We ran r²SCAN on Cs<sub>5</sub>NiPt<sub>3</sub> (P-62m, #189) (remark: the magnetic order is undecided) and found that its largest local moment is 0.88 μ_B, its μ_0M_s is 0.00 T and its energetic preference for ferromagnetism over the lowest-lying alternative ordering is -0.7 meV per magnetic atom. As measured, VN (Fm-3m) has a volume of 8.77 Å³/atom (diffraction). We ran r²SCAN on VN (P6<sub>3</sub>/mmc, #194) and found that its average volume per atom is 9 Å³ per atom. We ran r²SCANh on CuMg<sub>4</sub>V<sub>2</sub>O<sub>10</sub> (C2, #5) and found that its theoretical E<sub>g</sub> is 1.7 eV. When TiRu2O6 (Pbcn) is calculated with r²SCAN, the theoretical E<sub>g</sub>^dir is 0.36 eV. We ran r²SCAN on MgCuAs (Pnma, #62) and found that its crystallographic density D<sub>x</sub> is 5.56 g/cm3, its energy above the convex hull of competing phases is 15 meV/atom, its cohesive energy per atom is 3.26 eV/atom and its electronic DOS g(E<sub>F</sub>) is 0.01 per eV per atom. When SrRuO<sub>5</sub> (P-1, #2) is calculated with r²SCAN, the crystallographic density D<sub>x</sub> is 4.10 g/cm3, the energy above the convex hull of competing phases is 19 meV/atom and the cohesive energy per atom is 4.72 eV/atom. We ran r²SCAN on ScV<sub>2</sub>Ge (Cmcm, #63) and found that its average volume per atom is 16 Å³ per atom. When GaSb<sub>3</sub>O<sub>6</sub> (P2<sub>1</sub>/m, #11) is calculated with r²SCAN+rVV10, the net magnetic moment μ is 0.0 μB per atom. We ran HSE on KGd<sub>4</sub>H<sub>3</sub>Br<sub>8</sub> (Pm, #6) and found that its theoretical E<sub>g</sub> is 1.1 eV. We ran PBEsol+DMFT at 600 K with a fixed double counting, paramagnetic on Pd3RhSe4 (P2/m) (double counting: fixed, bands: pbesol, kelvin: 600) and found that its PM-state E<sub>gap</sub> (DMFT) is 0.0 eV, its ratio of the DMFT effective mass to the band mass is 1.26, its linear specific-heat coefficient γ (DMFT, per f.u.) is 9.8 mJ/(mol K²), its DMFT long-time local moment along one axis in the paramagnetic state, maximum over sites is 0.23 μ_B and its highest DMFT-calculated instantaneous local moment along the quantization axis is 1.25 μ_B. We ran r²SCAN on Cr<sub>7</sub>N (I4/mmm, #139) and found that its theoretical E<sub>g</sub> is 0.0 eV. We ran r²SCAN on Cu2HfO4 (P21) and found that its E<sub>f</sub> is -2.0 eV/atom. When PtAu2ZrO5 (Pm) is calculated with r²SCAN, the crystallographic density D<sub>x</sub> is 9.82 g/cm3, the energy above the convex hull of competing phases is 83 meV/atom, the cohesive energy per atom is 5.00 eV/atom and the electronic DOS g(E<sub>F</sub>) is 0.13 per eV per atom. When PdTi2O6 (P21/c) (no spin) is calculated with r²SCAN, the crystallographic density D<sub>x</sub> is 5.27 g/cm3 and the cohesive energy per atom is 5.74 eV/atom. When Fe<sub>9</sub>Pd<sub>9</sub>Pt<sub>8</sub> (P4/m, #83) is calculated with r²SCAN, the shear modulus μ is 73 GPa and the Young's modulus is 196 GPa. When beta-CdUO<sub>4</sub> (no spin) is calculated with r²SCAN, the crystallographic density D<sub>x</sub> is 8.05 g/cm3 and the cohesive energy per atom is 5.64 eV/atom. When Sr<sub>2</sub>YF<sub>7</sub> (Cm, #8) is calculated with r²SCAN, the crystallographic density D<sub>x</sub> is 4.75 g/cm3, the energy above the convex hull of competing phases is -4 meV/atom and the cohesive energy per atom is 5.75 eV/atom. When TiGeO4 (I41/a) is calculated with HSE, the theoretical E<sub>g</sub> is 4.3 eV. When a CuNiO<sub>2</sub>(10-1) slab (C2/m, #12) is calculated with r²SCAN+U, the ionization energy is 5.2 eV. We ran r²SCAN on VWN<sub>3</sub> (P-6m2, #187) and found that its net magnetic moment μ is 0.0 μB per atom. We ran r²SCAN+rVV10 on FrNdCdPo<sub>3</sub> (Cmcm, #63) and found that its crystallographic density D<sub>x</sub> is 7.44 g/cm3 and its energy above the convex hull of competing phases is -36 meV/atom. We ran HSE on Sb<sub>2</sub>SiTe<sub>4</sub> (R-3m, #166) (remark: without spin-orbit coupling) and found that its theoretical E<sub>g</sub> is 0.3 eV. When Pd<sub>3</sub>Hg<sub>5</sub>Te (I-4m2, #119) is calculated with r²SCAN+rVV10, the E<sub>f</sub> is -0.2 eV/atom. When La2Mg3N4 (R-3m) is calculated with r²SCAN, the average volume per atom is 15 Å³ per atom. When Cr<sub>4</sub>TcMn<sub>5</sub>H<sub>10</sub> (P4/mmm, #123) (double counting: fixed, bands: r2scan, kelvin: 600) is calculated with r²SCAN+DMFT at 600 K with a fixed double counting, the relative DMFT spectral weight of the magnetic ions at the poorer gap edge (taken as 0 for no gap or a gap set by a wide band) is 0.00 %. We ran r²SCAN+rVV10 on Y<sub>2</sub>Ni<sub>2</sub>S<sub>5</sub> (Pnma, #62) and found that its E<sub>f</sub> is -1.5 eV/atom. When Li<sub>2</sub>C<sub>2</sub>O<sub>4</sub>·10H<sub>2</sub>O (C2/m, #12) is calculated with r²SCAN+rVV10, the average volume per atom is 8 Å³ per atom. When InRuO<sub>3</sub> (P6<sub>3</sub>22, #182) is calculated with r²SCAN, the largest local moment is 0.16 μ_B, the μ_0M_s is 0.06 T, the Fermi-level spin polarization magnitude is 71 % and the energetic preference for ferromagnetism over the lowest-lying alternative ordering is 6 meV per magnetic atom. We ran r²SCAN+rVV10 on BiAl3Te3 (Cm) and found that its net magnetic moment μ is 0.0 μB per atom. We ran r²SCAN+rVV10 on BiGaZrO<sub>5</sub> (C2, #5) and found that its E<sub>f</sub> is -2.5 eV/atom. When MnInGaAlO<sub>6</sub> (P31m, #157) is calculated with r²SCAN, the magnetisation with non-collinear order allowed is 0.00 T and the resultant moment per magnetic site with spin orientations relaxed is 0.00 μ_B. When LaGaWO<sub>6</sub> (P2<sub>1</sub>/c, #14) is calculated with r²SCAN, the E<sub>f</sub> is -2.6 eV/atom.